DFT results

Within r2SCAN, cubic GaMg2Li [Fm-3m, cubic] is found to have a volume of 18.0 Å³ per atom. Experimentally, it has a volume of 17.72 Å³/atom (diffraction).